Calculated properties

| crystal | space group | system | functional | volume per atom [Å³ per atom] | measured |
|---|---|---|---|---|---|
| ordered Sc₀.₅In₀.₅N | I4₁/amd, No. 141 | - | DFT (PBEsol) | 11.9 | - |
| Si₂CGe | Pmn2₁, No. 31 | biaxial ε_∥ = +0.75%, (001) plane | PET-MAD-S 1.6 (machine-learned potential) | 14.9 | - |
| CrMoO₆ | Amm2, No. 38 | biaxial ε_∥ = -1.5%, (001) plane | DFT (r2SCAN) | 14.0 | - |
| CrNbCN | P3m1, No. 156 | - | DFT (PBEsol) | 9.5 | - |
| HgCu₂Br₄ | I-42m, No. 121 | - | GFN1-xTB (tight binding) | 28.4 | - |
| wurtzite ZnSe | P63mc | +1% biaxial strain in the (0001) plane | PET-MAD-S 1.6 (machine-learned potential) | 23.1 | unstrained ZnSe (P63mc): volume = 22.39 Å³/atom (diffraction) |
| Zn₃Cs₂N₂O | P6/mmm, No. 191 | - | DFT (PBE) | 30.4 | - |
| CdI2-type SnSe₂ | - | - | DFT (LDA) | 24.5 | volume = 25.74 Å³/atom (diffraction) |
| AlInO₃ | R3m, No. 160 | biaxial ε_∥ = -2%, (11-20) plane | DFT (PBEsol) | 10.7 | - |
| ordered PbZr₀.₅Ti₀.₅O₃ | Pmm2, No. 25 | biaxial ε_∥ = -0.5%, (001) plane | SCAN | 13.7 | - |
| AlB2-type TaB2 | P6/mmm | - | DFT (PBEsol) | 9.1 | volume = 8.81 Å³/atom (diffraction) |
| AuNaCs₂Cl₆ | I4/mmm, No. 139 | - | DFT (PBE) | 32.6 | - |
| cubic BaTiO3 | Pm-3m | -1.5% uniaxial strain along [111] | DFT (PBEsol) | 12.4 | unstrained BaTiO3 (Pm-3m): volume = 12.86 Å³/atom (diffraction) |
| rock-salt InAs | - | - | DFT (r2SCAN) | 23.0 | InAs (F-43m): volume = 27.79 Å³/atom (diffraction) |
| Sn₂CsBr₅ | I4/mcm, No. 140 | - | DFT (PBE) | 37.4 | volume = 34.36 Å³/atom (diffraction) |
| ordered In₀.₁₂₅Ga₀.₅Al₀.₃₇₅N | Cm, No. 8 | under uniaxial strain of +2% in the [001] direction | SevenNet-0 (machine-learned potential) | 11.9 | - |
| cubic AlLaO₃ | Pm-3m, No. 221 | - | AM05 | 10.7 | volume = 11.08 Å³/atom (diffraction) |
| SiC | P6₃/mmc, No. 194 | - | DFT (PBEsol) | 8.5 | SiC (27-layer polytype, R3m): volume = 10.34 Å³/atom (diffraction) |
| MoHfCN | P3m1, No. 156 | - | DFT (PBEsol) | 11.2 | - |
| Pd₃YB | Pm-3m, No. 221 | - | PET-OMat-S (machine-learned potential) | 16.1 | - |
| AgCuIn2 | Pmm2 | - | DFT (LDA) | 18.3 | - |
| Sn₂Cu₃Ni₃ | Pmm2, No. 25 | under uniaxial strain of +3.6% in the [001] direction | DFT (PBE) | 13.8 | - |
| Nb | Im-3m | - | EAM (force field) | 18.1 | volume = 17.98 Å³/atom (diffraction) |
| LaY2N3 | P-3m1 | - | DFT (PBEsol) | 15.5 | - |